First-principles data

At the DFT (PBEsol) level, HfTaNbN3 in I4mm shows a V/N of 10.8 Å³ per atom. At the DFT (PBE) level, rutile IrO2 (+2.4% biaxial strain in the (001) plane) shows a V/N of 11.2 Å³ per atom. When unstrained IrO2 (P42/mnm) is measured, the volume is 10.68 Å³/atom (diffraction). According to DFT (r2SCAN), rock-salt SnAs in Fm-3m (+2% uniaxial strain along [001]) has a basal-plane resistivity scaling figure of merit (ρ0λ) of 9.581 10⁻¹⁶ Ω m², a ρλ along the c-axis of 9.788 10⁻¹⁶ Ω m², a strain energy per atom of 4.102 meV per atom and a longitudinal stress in uniaxial tension (+) or compression (−) of 2.662 GPa. According to DFT (PBEsol), LiPdAl2 in Fm-3m has a lattice parameter a of 6.048 angstrom, a ρ of 5.024 g cm⁻³ and a nearest-neighbor distance averaged over all atoms of 2.619 angstrom. Measurements on it find a = 6.046 Å (diffraction). At the PBE+D3(BJ) level, rock-salt NaCl (at 6 GPa) shows an electron effective mass of 0.38 m0. According to DFT (PBEsol), zinc-blende AlP in F-43m (at 1.5 GPa) (remark: without LO-TO splitting) has a highest-frequency Γ mode without LO–TO splitting of 444 cm-1. As measured, AlP (zincblende, F-43m) at ambient pressure has a zone-centre TO phonon of 54.5 meV, or 440 cm⁻¹. At the PET-OMAD-S (machine-learned potential) level, B2 ScRu in Pm-3m shows a Poisson's ratio (Hill) of 0.345, an isotropic aggregate VP of 5.190 km/s, a transverse acoustic velocity vT in polycrystalline form of 2.525 km/s and a θD^el of 336.3 K. According to DFT (PBE), TiTaGe2 in R-3m (remark: without LO-TO splitting) has a highest-frequency Γ mode without LO–TO splitting of 273 cm-1. According to PBE+D3(BJ), wurtzite AlN in P63mc has a harmonic mean of the directional hole effective masses of 0.666 m0. According to TASK, rock-salt CsF in Fm-3m has a harmonic mean of the directional hole effective masses of 2.741 m0. At the DFT (r2SCAN) level, fcc Cu (+1.6% biaxial strain in the (001) plane, other dimensions held) shows a phonon-limited in-plane resistivity ρab at 300 K of 1.871 uOhm cm, a c-axis ρe-ph at 300 K of 1.880 uOhm cm, an electron-phonon coupling strength λ of 0.135 and a mean free path of electrons at 300 K of 36.98 nm. Experiment gives unstrained Cu (Fm-3m) an electron–phonon coupling constant of 0.13 (tunnelling). Experiment gives unstrained Cu (fcc, Fm-3m) a resistivity of 1.7 μΩ cm (293 K) and a resistivity of 1.7 μΩ cm (bulk). At the DFT (r2SCAN) level, TiAgAl2 in P4/mmm shows a DOS within ~0.2 eV of EF of 0.490 states/eV per atom and a Fermi-surface average of vF of 4.263 10⁵ m/s. At the DFT (PBEsol) level, ordered Hf0.75Zr0.25N in P4/mmm shows a formation enthalpy of -1.96 eV/atom. According to DFT (PBEsol), ordered In0.5Al0.5N in R-3m (+3.38% shear strain between [1-100] and [0001]) has an isotropic shear modulus μ (Hill approximation) of 134.2 GPa, an E_VRH of 333.0 GPa, a strain energy per atom of 4.494 meV per atom, a shear component of the stress tensor of 4.096 GPa and a Poisson's ratio (Hill) of 0.241. At the DFT (PBE) level, antifluorite Li2S in Fm-3m (at 20 GPa) shows a calculated band gap Eg of 3.08 eV. At the PET-OMat-S (machine-learned potential) level, TiWN2 in P-6m2 shows a V/N of 10.1 Å³ per atom. At the PET-MAD-S 1.6 (machine-learned potential) level, ZrWTi2Ge4 in I-4m2 shows a formation enthalpy of -0.23 eV/atom. According to DFT (PBE), rutile MgF2 (at 4 GPa) has a calculated direct band gap of 6.815 eV. In experiments on MgF2 (P42/mnm) at ambient pressure, the band gap is 12.0 eV. According to PET-OMAD-S (machine-learned potential), WTiC in I-4m2 has a B0 of 208 GPa. At the AM05 level, MoP in P-6m2 (at 4 GPa) shows a basal-plane resistivity scaling figure of merit (ρ0λ) of 12.31 10⁻¹⁶ Ω m² and a ρλ along the c-axis of 8.850 10⁻¹⁶ Ω m². At the DFT (PBEsol) level, Nb2GaC MAX phase shows an electrical resistivity at 300 K of 21.2 uOhm cm. According to WC, In2GaN3 in Immm has a lowest zone-center optical phonon frequency (negative if imaginary) of -137.8 cm-1. At the DFT (PBEsol) level, InBN2 in P-4m2 (-1% biaxial strain in the (001) plane) shows a lowest zone-center optical phonon frequency (negative if imaginary) of 240.7 cm-1. At the PET-MAD-S 1.6 (machine-learned potential) level, NaCl-type LaS (+3% biaxial strain in the (001) plane, other dimensions held) shows a strain energy per atom of 29.16 meV per atom and a ⟨σ∥⟩ (tension positive) of 5.495 GPa.